- ferroelectric lithium tantalate (space group R3c, no. 161): DFT-PBEsol (remark: doubtful) lattice constant c 13.78 Å; vs experiment: a = 5.153, c = 13.767 Å (powder XRD)
- ordered Ge0.5SiSn0.5C (space group P3m1, no. 156): AM05 density of states within about 0.4 eV of the Fermi level 0.111 states/eV per atom
- NiRu3Al4 (space group Im-3m, no. 229): DFT-r2SCAN (remark: doubtful) density of states within about 0.4 eV of the Fermi level 0.485 states/eV per atom
- ZrRuO4 (space group Cmmm, no. 65), Bi incorporated on the Ru sublattice, 1 in 4: DFT (LDA) (remark: doubtful: the moment doesn't fit the electron count, so bands are partly filled on this k-mesh) net spin moment of the cell 1.228 μB, largest spin moment on one atom 1.094 μB
- fluorite-type titanium dihydride, neutral C in an interstitial position, 48-atom cell, Ti-rich: DFT-PBEsol formation energy 1.86 eV
- vulcanite (copper(II) telluride) (space group Pmmn, no. 59), nanosheet, 3 layers: r²SCAN+D4 work function 4.55 eV
- antimony tritelluride, nanosheet: DFT-PBE electron affinity 4.34 eV
- ordered Ga0.2Al0.8P (space group R3m, no. 160), (11-20) slab, 3.9 Å film: PBEsol+D3 theoretical smallest direct gap 2.207 eV